Calculated properties

r2SCAN run on Cr3CP [Cmcm] (remark: metallic, and in good metals electrons carry most of the heat) finished: B/G = 1.23, vl = 6.98 km s⁻¹, sound velocity vT (shear mode) = 4.36 km s⁻¹, average elastic wave velocity vm = 4.81 km s⁻¹, TD = 638 K, minimal lattice thermal conductivity (k_min) = 1.7 W/(m K)
r2SCAN run on LaIrC [P42/mmc] (remark: metallic, and in good metals electrons carry most of the heat) finished: B/G = 3.01, vl = 4.56 km s⁻¹, sound velocity vT (shear mode) = 2.19 km s⁻¹, average elastic wave velocity vm = 2.46 km s⁻¹, TD = 274 K, minimal lattice thermal conductivity (k_min) = 0.69 W/(m K)
r2SCAN run on CaCuO2 [Cmcm] finished: B/G = 2.21, vl = 6.42 km s⁻¹, sound velocity vT (shear mode) = 3.41 km s⁻¹, average elastic wave velocity vm = 3.81 km s⁻¹, TD = 489 K, minimal lattice thermal conductivity (k_min) = 1.4 W/(m K)
r2SCAN run on wurtzite gallium mononitride finished: B/G = 1.72, vl = 7.56 km s⁻¹, sound velocity vT (shear mode) = 4.33 km s⁻¹, average elastic wave velocity vm = 4.81 km s⁻¹, TD = 636 K, minimal lattice thermal conductivity (k_min) = 1.8 W/(m K) [experiment: longitudinal speed of sound 7.8 km/s (from the single-crystal elastic constants), transverse speed of sound 4.444 km/s (single crystal, average of measured single-crystal elastic constants), mean speed of sound 4.939 km/s (single crystal, average of measured single-crystal elastic constants), Debye temperature 600 K (wurtzite)]